Calculated properties

HSE06 run on MnPd3O8 in R-3m finished: optical permittivity ε_opt = 6.99, index of refraction = 2.64, Δn = 0.208, reflectance in the transparent region below the gap = 0.203, electronic part of the polarisability (α_el) = 23.8 Å³ per formula unit
r2SCAN and r2SCAN+rVV10 run on MoO2(NO3)2 in P2_1/c finished: optical permittivity ε_opt = 2.94, ionic contribution to the dielectric constant = 1.82, index of refraction = 1.72, Δn = 0.142, reflectance in the transparent region below the gap = 0.069, electronic part of the polarisability (α_el) = 13.6 Å³ per formula unit
r2SCAN and r2SCAN+rVV10 run on Mg4Se3S in R3m finished: optical permittivity ε_opt = 4.14, ionic contribution to the dielectric constant = 2.41, index of refraction = 2.03, Δn = 0.004, reflectance in the transparent region below the gap = 0.116, electronic part of the polarisability (α_el) = 24.5 Å³ per formula unit
r2SCAN run on Sr2CaBN3 in P4/mmm finished: optical permittivity ε_opt = 5.04, index of refraction = 2.25, Δn = 0.450, reflectance in the transparent region below the gap = 0.147, electronic part of the polarisability (α_el) = 15.9 Å³ per formula unit, ω_LO,max = 1753 cm-1
r2SCAN run on In2GeS4 in Pnma finished: optical permittivity ε_opt = 7.99, ionic contribution to the dielectric constant = 8.65, index of refraction = 2.83, Δn = 0.203, reflectance in the transparent region below the gap = 0.228, electronic part of the polarisability (α_el) = 26.5 Å³ per formula unit
r2SCAN run on CuAu-ordered GaAlN2 finished: optical permittivity ε_opt = 4.80, ionic contribution to the dielectric constant = 4.06, index of refraction = 2.19, Δn = 0.005, reflectance in the transparent region below the gap = 0.139, electronic part of the polarisability (α_el) = 5.81 Å³ per formula unit; vs observed: Al0.5Ga0.5N (alloy, P63mc): electronic permittivity = 4.4 (film, in the basal plane, infrared ellipsometry)
HSE06 run on La2NTeF in I-4m2 finished: optical permittivity ε_opt = 6.62, index of refraction = 2.57, Δn = 0.143, reflectance in the transparent region below the gap = 0.194, electronic part of the polarisability (α_el) = 17.8 Å³ per formula unit
HSE06 run on LaAuSn in F-43m finished: optical permittivity ε_opt = 22.7, index of refraction = 4.77, Δn = 0.000, reflectance in the transparent region below the gap = 0.427, electronic part of the polarisability (α_el) = 17.7 Å³ per formula unit